Simulation summary

At the DFT-HSE06 level, C4H12I4N2 (space group P-1, triclinic) (at 3 GPa) shows a lowest optical phonon frequency at Γ (imaginary shown as negative) of 47.14 cm-1.
According to DFT (LDA), In2ZnN (space group Cmcm) has a density of states within about 0.2 eV of the Fermi energy of 0.216 states/eV per atom.
At the rev-vdW-DF2 level, 1T-HfSe2 (space group P-3m1) (+1.12% shear strain between [11-20] and [1-100]) shows a calculated Eg of 0.29 eV. In experiments on unstrained HfSe2 (1T octahedral layered, P-3m1), the band gap is 1.13 eV.
According to HSE12, SrPdPb3 (space group I4mm) has an elastic stiffness constant C44 of 9.36 GPa and a polycrystalline Poisson's ratio ν (Hill average) of 0.406.
According to r2SCAN+D3(BJ), Ga5InSe3Te3 (space group Cm, monoclinic) has a hole effective mass (harmonic mean over directions) of 0.420 m_e.
According to PET-OMAD-S (machine-learned potential), Ba2GeSe4 (space group P2_1/m, monoclinic) (+3% biaxial strain in the (100) plane, other dimensions held) has an E(ε) − E(0) of 10.54 meV per atom and an avg. in-plane stress (+ = tension) of 1.704 GPa.
According to MACE-MPA-0 (machine-learned potential), Al2Cu3PdZr2 (space group P3m1, trigonal) has a formation enthalpy of -0.46 eV per atom.
At the r2SCAN+D3(BJ) level, C4H6O4 (space group P2_1/c, monoclinic) shows a polycrystalline shear modulus in the Voigt-Reuss-Hill approximation of 5.24 GPa, a Hill-averaged Young's modulus of 13.68 GPa and a polycrystalline Poisson's ratio ν (Hill average) of 0.306.